Computed values

Crystal	Space group	Functional	Volume [Å³ per atom]	lab value
Ni2ZrSn	Fm-3m	DFT-r2SCAN	15.4	volume = 15.38 Å³/atom (diffraction)